| compound | space group | case | method | atomic volume [Å³/atom] | measured |
|---|---|---|---|---|---|
| F$_{4}$O$_{2}$Rb$_{2}$Te | I4/m | -0.75% uniaxial strain along [100] | SevenNet-0 (machine-learned potential) | 20.9 | - |
| CdHg2S2Se | Cmc21 | at 3 GPa | HSE06 hybrid DFT | 25.8 | - |
| triclinic CaGe$_{2}$O$_{5}$ | - | -2.25% biaxial strain in the (001) plane | r2SCAN meta-GGA | 11.1 | unstrained CaGe2O5 (P-1): volume 11.35 Å³/atom (diffraction) |
| intermetallic Ni$_{7}$Sn | P$\bar{6}$m2 | - | SevenNet-0 (machine-learned potential) | 11.8 | - |
| FeCu2Ga3 | P4/mmm | - | r2SCAN meta-GGA | 12.6 | - |
| strontium cadmium bromide (SrCd$_{2}$Br$_{6}$) | C2/m | - | HSE06 hybrid DFT | 34.4 | - |
| intermetallic Cu$_{5}$Ir | P4/mmm | - | GGA-PBEsol | 11.9 | - |
| barium hafnium molybdenum oxide (Ba$_{2}$HfMoO$_{6}$) | Fm$\bar{3}$m | - | GGA-PBEsol | 13.6 | - |